DFT results

AlB3As4 (P-43m), -4.5% (001) biaxial strain by HSE → computed lowest direct bandgap 1.133 eV
VTiO4 (I-4m2), at the lattice parameters of TiNbO4 by r²SCAN → density of states within about 0.2 eV of the Fermi energy 0.605 states/eV per atom, degree of spin polarisation around EF 100 %, largest local magnetic moment (spin contribution) 0.905 μB
T′-CuPr2O4 (I4/mmm), +1% (001) biaxial strain, out-of-plane dimension fixed by GGA-PBE → density of states within about 0.2 eV of the Fermi energy 1.758 states/eV per atom, degree of spin polarisation around EF 95.47 %, largest local magnetic moment (spin contribution) 1.719 μB, strain energy per atom 2.945 meV per atom, half-trace of the in-plane stress tensor (compression negative) 3.875 GPa [expt.: unstrained CuPr2O4 (I4/mmm): ordered moment 0.45 μB (single crystal, for Cu, 20 K, single-crystal neutron diffraction)]
RuCoTiSi6 (Imm2) by SevenNet-l3i5 (machine-learned potential) → lowest q = 0 optical phonon frequency ν_opt (minus sign if imaginary) 127.8 cm^-1
LaBiAl2O6 (P42/mcm), at 16 GPa by HSEsol (remark: doubtful: the step to a band edge, which was taken from another method's bands, may not hold here) → computed lowest direct bandgap 4.527 eV
Ge2SbGaTe5 (P3m1) by rev-vdW-DF2 → a-axis length 4.196 Å, c-axis length 16.71 Å, D_calc 6.352 g/cm³, average nearest-neighbor distance ⟨dNN⟩ 2.927 Å, shortest center-to-vertex distance in the Sb coordination polyhedron 3.002 Å, longest Sb–X distance (X = first-shell neighbor) 3.188 Å
Ag3Au (Cmmm), uniaxial strain ε = +3% along [001] by GGA-PBE (remark: doubtful) → average Fermi velocity 11.37 10⁵ m/s, strain energy per atom 4.531 meV per atom
TiCdCu2Te4 (I-42m), uniaxial strain ε = +1% along [110] by GGA-PBE (remark: doubtful: the gap is so narrow that the bands may be inverted) → hole eff. mass (directional harmonic avg.) 0.475 m_0
HgMgS2 (R3m), uniaxial strain ε = -2.4% along [11-20] by DFT-LDA → a-axis length 4.077 Å, c-axis length 19.69 Å, D_calc 5.178 g/cm³, average nearest-neighbor distance ⟨dNN⟩ 2.445 Å, shortest center-to-vertex distance in the S coordination polyhedron 2.424 Å, longest S–X distance (X = first-shell neighbor) 2.517 Å
Ga3Al3As5Sb (Cm) by PBE+D3(BJ) → atomic volume 24.0 Å^3/atom
Ni3Pd2PtSi3 (Pm) by GGA-PBEsol → density of states within about 0.2 eV of the Fermi energy 0.239 states/eV per atom
TiBr3, nanosheet, uniaxial strain εxx = -0.75%, x ∥ shortest lattice vector by GGA-PBEsol → lateral strain ε_lat (in-plane) 0.185 %
TaNbRu2 (I4/mmm) by GGA-PBE → a-axis length 4.326 Å, c-axis length 6.827 Å, D_calc 12.37 g/cm³, average nearest-neighbor distance ⟨dNN⟩ 2.755 Å, shortest center-to-vertex distance in the Nb coordination polyhedron 2.755 Å, longest Nb–X distance (X = first-shell neighbor) 3.414 Å
ZnMg2Cl6 (C2/m), +2% (001) biaxial strain, out-of-plane dimension fixed by PBE+D3(BJ) → static relative permittivity 6.8
CuCoNb2 (Pm) by GGA-PBEsol → density of states within about 0.2 eV of the Fermi energy 0.991 states/eV per atom, average Fermi velocity 2.763 10⁵ m/s
α-cristobalite SiO2 (P4_32_12) by PBE0@PBE → computed energy band gap 8.03 eV [expt.: SiO2 (α-quartz, P3121): band gap 8.9 eV]
HfSc2O5 (Cmc2_1), uniaxial strain ε = -3.6% along [100] by GGA-PBEsol (remark: doubtful) → hole eff. mass (directional harmonic avg.) 1.181 m_0
SbFeCTe (Pmn2_1) by GGA-PBEsol → D_calc 7.025 g/cm³, average nearest-neighbor distance ⟨dNN⟩ 2.139 Å, a-axis length 3.504 Å, cell length b 7.522 Å, c-axis length 5.690 Å, ⟨dNN⟩ (Sb site, 3-fold coordination) 2.162 Å
In2Ga2Se3Te (Cm), +1% biaxial strain in the (100) plane by PBE+D3(BJ) → longest Se–X distance (X = first-shell neighbor) 2.691 Å, out-of-plane strain normal to (100) -0.717 %
WSSe (Cm), +3% uniaxial deformation along [010], cell otherwise fixed by PBE+D3(BJ) → hole eff. mass (directional harmonic avg.) 0.700 m_0, strain energy per atom 10.91 meV per atom, σ (uniaxial, tension positive) 5.985 GPa
MnSbO3 (C2/m) by PBE+U → net magnetic moment μ 0.80 μ_B/atom
Al3V3N8 (P-6), +0.8% uniaxial strain along [1-100] by GGA-PBEsol → c-axis length 3.111 Å, D_calc 3.300 g/cm³, average nearest-neighbor distance ⟨dNN⟩ 1.777 Å, shortest center-to-vertex distance in the N coordination polyhedron 1.729 Å, longest N–X distance (X = first-shell neighbor) 1.930 Å, ⟨ε⊥⟩ -0.305 %
SnSiO4 (Cmmm), -1% (001) biaxial strain by DFT-LDA → strain energy per atom 2.795 meV per atom, half-trace of the in-plane stress tensor (compression negative) -4.678 GPa
NiPd (P-6m2), magnetic moments reversed on every other (10-11) plane by GGA-PBE → D_calc 10.23 g/cm³, average nearest-neighbor distance ⟨dNN⟩ 2.601 Å